BaPdAgBiSb (space group Pma2, #28), (2+2) SL
functional: DFT-r2SCAN
volume: 26.8 Å³ per atom

Ti (space group Im-3m)
functional: EAM (force field)
volume: 17.8 Å³ per atom
experiment: volume 17.68 Å³/atom (298 K, diffraction)

Ta<sub>3</sub>Rh (space group Pm-3n, #223)
functional: DFT-PBEsol
volume: 16.7 Å³ per atom

MgHgS<sub>2</sub> (space group I-42d, #122)
functional: PET-OMat-S (machine-learned potential)
volume: 24.9 Å³ per atom

MgCdAt<sub>4</sub> (space group I-4, #82), (1+1) SL
functional: r2SCAN+SOC
volume: 46.3 Å³ per atom

NiC (space group Cmcm)
functional: SCAN
volume: 8.1 Å³ per atom

CaMgCu2 (space group P4/mmm)
functional: DFT-PBEsol
volume: 18.1 Å³ per atom

CuAgC4N6 (space group C2/m), 1 + 1 superlattice
functional: rev-vdW-DF2
remark: doubtful: two programs disagree under rev-vdW-DF2
volume: 13.7 Å³ per atom